Compound  Space group  System  Method  Remark  Result  lab value
In4N3P  P3m1, trigonal  -  DFT (PBEsol)  -  mean atomic volume 17.6 A^3/atom  -
TaBiBa2O6  Pmm2, orthorhombic  uniaxial strain ε = +1% along [001]  GLLB-SC  doubtful  hole eff. mass (directional harmonic avg.) 1.237 m₀  -
cubic CsPbBr3  Pm-3m  at 2 GPa  DFT-LDA  -  calculated lowest direct band-gap energy E_dir 1.287 eV  -
Sr2SbVO6  Pm  +1% uniaxial strain along [100]  DFT (PBE)  doubtful: the k-mesh, or the interpolation on it, may be too coarse  magnetic moment 0.07 μB/atom  -
hexagonal GaTe  P63/mmc  -  DFT-LDA  -  C33 44.08 GPa; C44 12.57 GPa; Poisson's ratio (Hill) 0.254  -
WTaSe3Te  P3m1  -  optB86b-vdW  -  calculated VBM–CBM gap 0.00 eV  -
Mo2WAl  P2/m, monoclinic  -  DFT (r2SCAN)  -  a 2.711 Å; b-axis length 4.398 Å; c-axis length 5.313 Å; theoretical density 10.77 g/cc; mean nearest-neighbour (NN) spacing 2.668 Å; conventional unit cell angle β 101.5 deg  -
InGa3Se4  P3m1  -2.4% uniaxial strain along [11-20]  HSE06+D3(BJ)  -  calculated VBM–CBM gap 1.58 eV  -
Zr2N2O  I4/mmm  -  DFT (r2SCAN)  -  mean atomic volume 17.8 A^3/atom  -
NbTe  P63/mmc  -  DFT (PBEsol)  -  mean atomic volume 22.8 A^3/atom  -
MoP  P63/mmc  +3% uniaxial strain along [1-100]  DFT (PBEsol)  -  average lateral strain -0.722 %  -
gallium selenide  Fm-3m, cubic  -  PET-MAD-S 1.6 (machine-learned potential)  doubtful: it includes the strain energy of another functional's geometry  total-energy difference E − E_P63mc 300.1 meV/atom  -
Sn4S3Se4Te  P3m1, trigonal  -  r2SCAN+D3(BJ)  -  E_form -0.16 eV per atom  -
HfGa4O8  C2/m, monoclinic  -  DFT (PBEsol)  -  mean atomic volume 11.7 A^3/atom  -
CuNi3  P-6m2, hexagonal  -  DFT (PBEsol)  -  density of states within about 0.2 eV of the Fermi energy 1.522 states/eV per atom; average vF 2.104 10⁵ m/s; spin polarization near EF -74.52 %; maximum atom-resolved spin moment 0.633 Bohr magnetons; polarization-averaged intraband plasma energy 5.622 eV; Drude plasma frequency for light polarized in the basal plane 5.905 eV  -
Al4SbAs3  Amm2  -  SevenNet-l3i5 (machine-learned potential)  -  mean atomic volume 25.5 A^3/atom  -
Pd2BaPAs  P4mm, tetragonal  -  r2SCAN+rVV10  doubtful: it includes the strain energy of another functional's geometry  E_form -0.85 eV per atom  -
AlGa2YN4  I-4m2, tetragonal  -  DFT (PBEsol)  -  calculated VBM–CBM gap 0.47 eV  -
dinickel boride  I4/mcm, tetragonal  +1% equibiaxial strain in (100)  DFT (PBE)  doubtful  average of the two in-plane principal stresses (tension taken as positive) 3.836 GPa  -
Ge3C  P3m1, trigonal  +0.8% equibiaxial strain in (0001)  DFT (r2SCAN)  -  mean atomic volume 17.5 A^3/atom  -
Ge2Si3  C2/m  -  LAK  -  electron band mass 0.27 m₀  -
Ta2Ti  P-3m1, trigonal  -  DFT (PBE)  -  density of states within about 0.2 eV of the Fermi energy 1.699 states/eV per atom  -
titanium nitride  -  -  LAK  -  mean atomic volume 9.8 A^3/atom  volume = 9.51 Å³/atom (diffraction)
MoTiCN  R3m, rhombohedral  -  DFT (PBEsol)  -  density of states within about 0.2 eV of the Fermi energy 0.396 states/eV per atom; average vF 5.208 10⁵ m/s  -
AlInO3  P63/mmc, hexagonal  lattice fixed to that of InGaO3  PET-OMat-S (machine-learned potential)  without LO-TO splitting  top zone-centre optical mode 680 cm-1  -
CsLaTe2  R-3m  -  DFT (PBEsol)  -  E_form -1.46 eV per atom  -
Pb2HgSn2Te5  P4mm  -  PET-OMAD-S (machine-learned potential)  -  mean atomic volume 30.5 A^3/atom  -
molybdenum diselenide  -  nanosheet  DFT (r2SCAN)  -  electron affinity (EA) 4.04 eV  -
GdRu2Pb2  I4/mmm  -  DFT (PBEsol)  -  mean atomic volume 22.4 A^3/atom  -
Pb3S2Te  I4/mmm, tetragonal  -1.5% strain along [001], no Poisson relaxation  r2SCAN+rVV10  -  calculated lowest direct band-gap energy E_dir 0.381 eV  -
thallium bismuth sulfide  R-3m, rhombohedral  -  PET-OMAD-S (machine-learned potential)  -  mean atomic volume 26.1 A^3/atom  volume = 26.59 Å³/atom (295 K, diffraction)
AlBiS3  P21/m, monoclinic  -  AM05  doubtful: it includes the strain energy of another functional's geometry  E_form -0.69 eV per atom  -